Computed values

- CaNi3AgB (P6/mmm): r2SCAN+rVV10 computed bandgap 0.00 eV
- Nd5Ge3C (P-31m, no. 162): DFT-r2SCAN (remark: 4f levels left out) computed bandgap 0.00 eV
- Cu2MgSiSe4 (I-42m): DFT-r2SCAN computed bandgap 1.24 eV
- Cs16NaAg7Nd8Br48 (Fm-3m): HSEsol (remark: 4f levels left out) computed bandgap 4.48 eV
- Ti5Hg3 (Cmmm, no. 65): DFT-r2SCAN computed bandgap 0.00 eV
- GeS2 (P21/c, no. 14): r2SCAN+rVV10 computed bandgap 2.61 eV; vs experimental value: GeS2 (phase not stated): band gap = 3.4 eV
- Li2CaGeO4 (I-42m): DFT-HSE06 computed bandgap 6.22 eV
- Cu3SnS4 (I-42m, no. 121): HSE06+D3 computed bandgap 0.00 eV; vs experimental value: Cu3SnS4 (tetragonal, I-42m): optical gap = 1.35 eV (spray pyrolysis film, optical absorption)
- BiMg2O2(AsO4) (Cmcm): DD-RSH-CAM with spin-orbit coupling computed bandgap 5.91 eV
- Pu2Ni3Si (P63/mmc, no. 194): DFT-r2SCAN computed bandgap 0.00 eV
- Sc2GaTe (P63/mmc, no. 194): DFT-HSE06 computed bandgap 0.00 eV
- Ga3AlN4 (Pm, no. 6): TASK computed bandgap 3.58 eV; vs experimental value: Ga3AlN4 (alloy, P63mc): band gap = 3.95 eV (film, 106 nm, 300 K, spectroscopic ellipsometry)
- rocksalt SrSe: evGW0 computed bandgap 4.24 eV; vs experimental value: band gap = 3.81 eV (single crystal, optical spectra)
- Ag3TeS (P-3, no. 147): DFT-HSE06 computed bandgap 0.00 eV
- Ag3PSe4 (Pmn21): r2SCANh computed bandgap 1.46 eV
- half-Heusler ZrIrAs: DD-r2SCANH with spin-orbit coupling computed bandgap 0.75 eV
- KSr2Si4O10F (P21/c): DFT-HSE06 computed bandgap 6.70 eV
- Dy2InTe (Cmcm, no. 63): DFT-HSE06 (remark: 4f levels left out) computed bandgap 0.00 eV
- LaAgTiO4 (P4/nmm, no. 129): DFT-HSE06 computed bandgap 3.07 eV
- ZnIn2SnO6 (R3, no. 146): G0W0 with spin-orbit coupling computed bandgap 3.31 eV
- K2Nb3Se6 (R32, no. 155): DFT-r2SCAN computed bandgap 0.00 eV
- Ag3In (Fm-3m, no. 225): DFT-r2SCAN computed bandgap 0.00 eV
- NaMgSb (P4/nmm, no. 129): DFT-HSE06 computed bandgap 1.59 eV
- Cs24Cr7MoO28 (P1, no. 1): DFT-HSE06 computed bandgap 1.71 eV